1. cubic VZr₃ (Fm-3m, no. 225): DFT (PBEsol) calculated density 6.780 g cm⁻³, average nearest-neighbor distance 2.956 angstrom, unit-cell parameter a 6.826 angstrom, average distance between V and its 8 nearest neighbours 2.956 angstrom, average distance between Zr and its 8 nearest neighbours 2.956 angstrom
2. tetragonal Al₂GaBN₄ (I-42m, no. 121): PET-MAD-S 1.6+D3(BJ) (machine-learned potential) enthalpy of formation -1.21 eV/atom
3. Mg3Sb2 (P-3m1), at 2 GPa: DFT (LDA) cell volume per atom 23.9 A^3/atom; vs measured: Mg3Sb2 (P-3m1) at ambient pressure: volume = 26.18 Å³/atom (diffraction)
4. AuIn2 (Fm-3m), -1% biaxial strain in the (001) plane: PBEsol+D3(BJ) mean density of states in a window of roughly ±0.2 eV centred on EF 0.318 states/eV per atom, Fermi velocity averaged over the Fermi surface 11.94 10⁵ m/s, half-trace of the in-plane stress tensor (compression negative) -0.919 GPa
5. diamond-cubic germanium: RPBE (remark: doubtful) mean density of states in a window of roughly ±0.2 eV centred on EF 0.027 states/eV per atom
6. Hf3ZrN4 (Pm-3m): DFT (PBE) (remark: doubtful: it includes the strain energy of another functional's geometry) formation energy referenced to the Fm-3m phases of ZrN and HfN -12.46 meV/atom
7. orthorhombic TaHfSi (Ima2, no. 46): DFT (PBEsol) calculated electronic band gap 0.00 eV
8. orthorhombic indium(I) iodide (Cmcm, no. 63): DFT (PBEsol) direction-averaged hole mass mh (harmonic mean) 0.190 mₑ, shear modulus (VRH average) 11.07 GPa, polycrystalline Young's modulus (Hill) 28.26 GPa, νH 0.276, longitudinal sound velocity vl (polycrystalline) 2.486 km/s
9. tetragonal Nb₂TaTiN₄ (P4mm, no. 99): DFT (PBEsol) mean density of states in a window of roughly ±0.2 eV centred on EF 0.444 states/eV per atom, shear modulus (VRH average) 144.9 GPa, polycrystalline Young's modulus (Hill) 379.0 GPa, stiffness matrix element C11 525.3 GPa, stiffness matrix element C12 310.9 GPa, stiffness matrix element C13 185.6 GPa
10. B1 hafnium nitride, at 6 GPa: DFT (LDA) cell volume per atom 10.9 A^3/atom; vs measured: HfN (Fm-3m) at ambient pressure: volume = 11.53 Å³/atom (diffraction)
11. Ru2CuAl (Fm-3m): DFT (PBEsol) (remark: without LO-TO splitting) highest phonon wavenumber at q = 0 (without LO–TO splitting) 339 cm-1
12. β-zirconium nitride chloride, at 3 GPa: optB88-vdW calculated min. direct gap 2.188 eV; vs measured: ZrNCl (R-3m) at ambient pressure: smallest direct gap = 3.4 eV (at an unstated temperature, by optical absorption)
13. cubic sodium selenoantimonate, +1% biaxial strain in the (001) plane: PET-OMat-S (machine-learned potential) strain energy 0.512 meV/atom, half-trace of the in-plane stress tensor (compression negative) 0.292 GPa
14. rhombohedral zinc carbonate (R-3c, no. 167), on the lattice of CdCO3: DFT (PBEsol) CBM effective mass 0.56 mₑ
15. rock-salt SrO (Fm-3m), +0.75% biaxial strain in the (001) plane: DFT (LDA) direction-averaged hole mass mh (harmonic mean) 0.788 mₑ, strain energy 1.193 meV/atom, half-trace of the in-plane stress tensor (compression negative) 1.695 GPa
16. cubic lithium oxide (Fm-3m, no. 225): DFT (PBE) cell volume per atom 8.3 A^3/atom; vs measured: volume = 8.22 Å³/atom (diffraction)
17. rock-salt cadmium oxide, at 4 GPa: DFT (PBEsol) (remark: doubtful) mean density of states in a window of roughly ±0.2 eV centred on EF 0.043 states/eV per atom
18. trigonal NbZrN (P3m1, no. 156): DFT (r2SCAN) direction-averaged ρλ 25.95 10⁻¹⁶ Ω m², bulk resistivity × MFP, basal plane 28.95 10⁻¹⁶ Ω m², ρ0λ along c 21.48 10⁻¹⁶ Ω m², νH 0.283, longitudinal sound velocity vl (polycrystalline) 6.936 km/s, polycrystalline transverse sound velocity 3.816 km/s
19. hexagonal ordered Ge₀.₅Si₀.₅C (P-6m2, no. 187), -3% uniaxial strain along [1-100]: DFT (LDA) calculated min. direct gap 1.375 eV
20. trigonal V₂HfN₃ (P-3m1, no. 164): DFT (PBEsol) cell volume per atom 9.4 A^3/atom
21. rock-salt SrS (Fm-3m), +1.5% shear strain between [001] and [110]: DFT (PBEsol) average nearest-neighbor distance 2.984 angstrom, minimum distance from Sr to its nearest neighbors 2.984 angstrom, largest Sr–ligand distance in the first coordination shell 2.984 angstrom
22. hcp lanthanum, -2.25% biaxial strain in the (10-10) plane, other dimensions held: DFT (PBE) (remark: doubtful) Fermi velocity averaged over the Fermi surface 3.029 10⁵ m/s
23. zinc-blende gallium arsenide (F-43m, no. 216), +2.4% uniaxial strain along [110]: PET-OMat-S (machine-learned potential) strain energy 3.963 meV/atom, tension-positive uniaxial stress 2.203 GPa
24. trigonal AlBaGeH (P3m1, no. 156): DFT (r2SCAN) cell volume per atom 21.5 A^3/atom; vs measured: volume = 21.32 Å³/atom (300 K, diffraction)
25. tetragonal NbZr₂CN₂ (I4mm, no. 107): DFT (PBEsol) enthalpy of formation -1.41 eV/atom
26. rhombohedral Al4C3 (R-3m): DFT (PBE) calculated min. direct gap 2.190 eV
27. lonsdaleite silicon, at 4 GPa: DFT (PBEsol) unit-cell parameter a 3.776 angstrom, unit-cell edge length c 6.245 angstrom, calculated density 2.419 g cm⁻³, average nearest-neighbor distance 2.318 angstrom, minimum distance from Si to its nearest neighbors 2.318 angstrom, largest Si–ligand distance in the first coordination shell 2.334 angstrom; vs measured: Si (diamond, Fd-3m) at ambient pressure: density = 2.32 g/cm³ (295 K); Si (δ, hP4, P63/mmc) at ambient pressure: a = 3.8, c = 6.28 Å (metastable, decompressed from β-Si)
28. CsCl-type LaCd (Pm-3m): WC calculated electronic band gap 0.00 eV
29. hexagonal yttrium disilicide (P6/mmm, no. 191), on the lattice of YGa2: DFT (r2SCAN) mean density of states in a window of roughly ±0.2 eV centred on EF 0.576 states/eV per atom, Fermi velocity averaged over the Fermi surface 7.336 10⁵ m/s, isotropically averaged Drude plasma energy 6.963 eV, ωp (basal plane) 7.788 eV, Drude plasma frequency for light polarized along c 4.915 eV, direction-averaged ρλ 8.389 10⁻¹⁶ Ω m²
30. orthorhombic zinc oxide (Cmc2₁, no. 36): DFT (PBEsol) shear modulus (VRH average) 39.80 GPa, polycrystalline Young's modulus (Hill) 109.4 GPa, νH 0.375, longitudinal sound velocity vl (polycrystalline) 5.902 km/s, polycrystalline transverse sound velocity 2.643 km/s, θD from the mean sound velocity 389.2 K; vs measured: ZnO (P63mc): Young's modulus = 124 GPa (298 K), transverse speed of sound = 2.73 km/s (303 K); ZnO (zincite, P63mc): shear modulus = 44.2 GPa (polycrystal, 298 K, 99% dense, ultrasonic interferometry), Poisson's ratio = 0.357, longitudinal speed of sound = 6.4 km/s, Debye temperature = 410 K (polycrystal, 298 K, from elastic constants, 99% dense)
31. trigonal MoZrN (P3m1, no. 156): DFT (PBEsol) mean density of states in a window of roughly ±0.2 eV centred on EF 0.314 states/eV per atom, Fermi velocity averaged over the Fermi surface 5.676 10⁵ m/s, shear modulus (VRH average) 114.1 GPa, polycrystalline Young's modulus (Hill) 292.7 GPa, stiffness matrix element C11 415.8 GPa, stiffness matrix element C12 105.8 GPa
32. tetragonal ordered Sc₀.₅In₀.₅N (P-4m2, no. 115): revPBE direction-averaged hole mass mh (harmonic mean) 1.126 mₑ